DFT-PBEsol run on Sc2InGaO6 in No. 146, substitutional cadmium on the gallium site, sublattice concentration 1/4 finished: lattice parameter a = 5.338 angstrom, cell parameter along the c axis = 14.13 angstrom, average nearest-neighbor distance at the 6-coordinate dopant site = 2.236 angstrom, relative change in mean atomic volume = 2.412 %
DFT-PBE run on TaNbMo3 in No. 160 finished: lattice parameter a = 4.538 angstrom, cell parameter along the c axis = 14.02 angstrom, density ρ = 11.20 g/cm3, mean nearest-neighbor separation = 2.754 angstrom, shortest interatomic distance = 2.745 angstrom
DFT-PBE run on orthorhombic platinum monosilicide in No. 62, substitutional antimony on the silicon site, dopant: Sb, 6.25% finished: lattice parameter a = 5.754 angstrom, length of lattice vector b = 3.650 angstrom, cell parameter along the c axis = 6.004 angstrom, average nearest-neighbor distance at the 8-coordinate dopant site = 2.792 angstrom, relative change in mean atomic volume = 2.574 %
rev-vdW-DF2 run on SnGeSe2 in No. 26 finished: lattice parameter a = 4.033 angstrom, length of lattice vector b = 4.444 angstrom, cell parameter along the c axis = 11.34 angstrom
DFT-PBEsol run on TiNbC2 in No. 123 finished: lattice parameter a = 3.100 angstrom, cell parameter along the c axis = 4.367 angstrom, density ρ = 6.521 g/cm3, mean nearest-neighbor separation = 2.184 angstrom, mean separation ⟨d⟩ between carbon and its 6 closest neighbors = 2.189 angstrom
DFT-PBE run on Ga2AlNAs2 in No. 44, substitutional bismuth on the arsenic site (next to 4 Ga), sublattice concentration 1/10 finished: lattice parameter a = 3.747 angstrom, length of lattice vector b = 3.879 angstrom, cell parameter along the c axis = 15.82 angstrom, average nearest-neighbor distance at the 4-coordinate dopant site = 2.636 angstrom, relative change in mean atomic volume = 2.417 %
DFT (LDA) run on SnSiO4 in No. 65 finished: lattice parameter a = 6.218 angstrom, length of lattice vector b = 6.372 angstrom, cell parameter along the c axis = 2.931 angstrom, density ρ = 6.027 g/cm3, mean nearest-neighbor separation = 1.822 angstrom, mean separation ⟨d⟩ between silicon and its 6 closest neighbors = 1.815 angstrom
DFT-PBE run on VNiF in No. 160 finished: lattice parameter a = 2.619 angstrom, cell parameter along the c axis = 17.67 angstrom, density ρ = 6.103 g/cm3, mean nearest-neighbor separation = 2.211 angstrom, shortest interatomic distance = 2.074 angstrom
DFT-PBE run on HfNI (hafnium nitride iodide), substitutional tellurium on the iodine site in a sheet, sublattice concentration 1/8 finished: lattice parameter a = 3.694 angstrom, thickness between the outermost atoms = 7.058 angstrom, average nearest-neighbor distance at the 12-coordinate dopant site = 3.471 angstrom, relative variation of the area per atom = -1.205 %
DFT-PBE run on CsGaS2-mC16 finished: lattice parameter a = 7.732 angstrom, length of lattice vector b = 12.39 angstrom, cell parameter along the c axis = 6.006 angstrom, density ρ = 3.342 g/cm3, mean nearest-neighbor separation = 2.675 angstrom, β (conventional cell) = 112.9 degrees [lab value: a = 10.572, b = 10.571, c = 16.085 Å (monoclinic TlGaSe2 type, layered, single crystal, 293 K, single-crystal XRD, on the paper's own axes)]
DFT-PBEsol run on tetragonal rutile vanadium(IV) oxide finished: lattice parameter a = 4.529 angstrom, cell parameter along the c axis = 2.803 angstrom, density ρ = 4.791 g/cm3, mean nearest-neighbor separation = 1.903 angstrom, shortest interatomic distance = 1.903 angstrom [lab value: a = 4.55 Å (C4 (rutile) type), density 4.65 g/cm³ (C4 (rutile type))]
DFT-PBEsol run on HfSnSi2O8 in No. 119 finished: lattice parameter a = 6.548 angstrom, cell parameter along the c axis = 6.009 angstrom, density ρ = 6.205 g/cm3, mean nearest-neighbor separation = 1.713 angstrom, mean separation ⟨d⟩ between hafnium and its 8 closest neighbors = 2.171 angstrom